Computed values

When Be37Si5P26 in C222 is calculated with HSE, the computed direct band gap is 1.30 eV.
When intermetallic Nb2MnAl5 in P-4m2 is calculated with r²SCAN, the bulk modulus B_0 is 129 GPa.
When La3NiAlSe7 (lanthanum nickel aluminum selenide) in P6_3 is calculated with r²SCAN, the shear modulus is 24 GPa and the tensile modulus is 62 GPa.
We ran r2SCAN+rVV10 on Pr2Cd3Sb4 in P21/m (remark: 4f levels left out) and found that its computed E_g is 0.00 eV.
When antipolar orthorhombic zirconium dioxide is calculated with r²SCAN, the cell volume per atom is 11.3 Å3/atom. Measurements on ZrO2 (P21/c) find a volume of 11.70 Å³/atom (diffraction).
When Ba5TbTe3 in I4/mmm is calculated with r²SCAN (remark: 4f moments left out; the magnetic order is undecided), the magnetic moment is 0.01 μ_B/atom.
When SnMoO3 (tin molybdenum oxide) in P2_1/c is calculated with r2SCAN+rVV10, the crystallographic density D_x is 6.18 g/cm^3, the ΔE vs. competing phases is 27 meV atom⁻¹, the cohesive energy per atom is 5.46 eV atom⁻¹ and the density of states at the Fermi level is 0.09 per eV per atom.
We ran r2SCAN+rVV10 on InSn2Sb (indium tin antimonide) in I-42d and found that its crystallographic density D_x is 5.59 g/cm^3, its ΔE vs. competing phases is 114 meV atom⁻¹, its cohesive energy per atom is 3.08 eV atom⁻¹ and its density of states at the Fermi level is 0.01 per eV per atom.
When Y2MoO5(O2) in Cc is calculated with r2SCAN+rVV10, the computed E_g is 2.29 eV.
When antimony arsenide (SbAs) in C2/m is calculated with r2SCAN+rVV10, the shear modulus is 17 GPa and the tensile modulus is 42 GPa.
We ran r²SCAN on LiScAuAl in F-43m and found that its ΔE_f is -0.70 eV atom⁻¹.
We ran r²SCAN on Zr2FeSi2 (zirconium iron silicide) in P4/mbm and found that its computed E_g is 0.00 eV.